rhombohedral MoSTe (space group R3m), -3% biaxial strain parallel to (0001)
functional: DFT (LDA)
computed electronic band gap: 0.44 eV

Ba2ZrPbO6 (space group Fm-3m), -2% biaxial strain in the (001) plane
functional: DFT (PBE)
computed electronic band gap: 2.26 eV

SbSBr (space group Pnma), +2.4% biaxial strain in the (100) plane, other dimensions held
functional: DFT (LDA)
computed electronic band gap: 1.36 eV
lab value: unstrained SbSBr (Pnma): optical gap = 2.22 eV (optical absorption)

tetragonal Au4VO4 (space group I-42m), uniaxial strain ∥ [001]: +3%
functional: DFT (LDA)
computed electronic band gap: 0.00 eV

Sn4SSe7 (space group C2), on the lattice of Ge4SSe7
functional: HSE06@PBE
computed electronic band gap: 2.02 eV

TiCrN2 (space group P-6m2), at 4 GPa
functional: DFT (PBEsol)
computed electronic band gap: 0.00 eV

Na2Pd3Se4 (space group Fddd)
functional: AM05
computed electronic band gap: 0.44 eV

trigonal TaMoS3Se (space group P3m1), +1.6% biaxial strain in (0001), no Poisson relaxation
functional: rev-vdW-DF2
computed electronic band gap: 0.00 eV

rhombohedral GeSi7C8 (space group R3m)
functional: DFT (PBE)
computed electronic band gap: 1.66 eV

InGaAl2O6 (space group Cm), +1.5% biaxial strain in the (010) plane
functional: HSE06@PBE
computed electronic band gap: 4.24 eV

zinc-blende BP, +2.4% biaxial strain parallel to (001)
functional: PBE0@PBE
computed electronic band gap: 2.14 eV
lab value: unstrained BP (zinc blende, F-43m): band gap = 2.0 eV

orthorhombic Mg2Hg2SeTe3 (space group Pmm2)
functional: PBE0
computed electronic band gap: 1.84 eV

monoclinic ScYGaN3 (space group C2/c), at the lattice parameters of ScInGaN3
functional: HSEsol
computed electronic band gap: 1.68 eV

monoclinic WPbSi2O8 (space group Pm)
functional: hybrid DFT (HSE06)
computed electronic band gap: 1.49 eV

zinc-blende CdSe (space group F-43m)
functional: hybrid DFT (HSE06)
computed electronic band gap: 1.43 eV
lab value: band gap = 1.7 eV (sphalerite, 300 K, direct)

hexagonal Li6PAs (space group P-6m2)
functional: SCAN
computed electronic band gap: 1.04 eV

ScAl3N4 (space group P3m1)
functional: GW (G₀W₀@PBE)
computed electronic band gap: 4.45 eV

hexagonal LaCl3 (space group P6_3/m)
functional: GW (G₀W₀@PBE)
computed electronic band gap: 7.25 eV
lab value: optical gap = 6.53 eV (10 K, luminescence excitation spectrum)

monoclinic In2GeSiO7 (space group Cm), -1.5% biaxial strain parallel to (001)
functional: DFT (r2SCAN)
computed electronic band gap: 3.23 eV

orthorhombic Fe3CoNi8 (space group Pmmm), -3.6% biaxial strain parallel to (001)
functional: PW91
computed electronic band gap: 0.00 eV

W3MoSe8 (space group Imm2)
functional: GFN1-xTB (tight binding)
computed electronic band gap: 1.24 eV

Co4HfZrSi4 (space group Cmmm), +1.5% biaxial strain in the (001) plane
functional: DFT (PBEsol)
computed electronic band gap: 0.00 eV

wurtzite GaP
functional: PBE0@PBE
computed electronic band gap: 2.83 eV
lab value: GaP (P63mc): band gap = 2.19 eV (nanostructure, film, 10 K, photoluminescence excitation)

cubic perovskite CsCaBr3
functional: hybrid DFT (HSE06)
computed electronic band gap: 5.49 eV